Calculated properties

1. alpha-VNaO3 (space group No. 15), (001) plane strained biaxially by +1%: rSCAN theoretical band gap 3.46 eV; vs observed: unstrained VNaO3 (C2/c): band gap 3.1 eV (powder, 295 K, diffuse reflectance)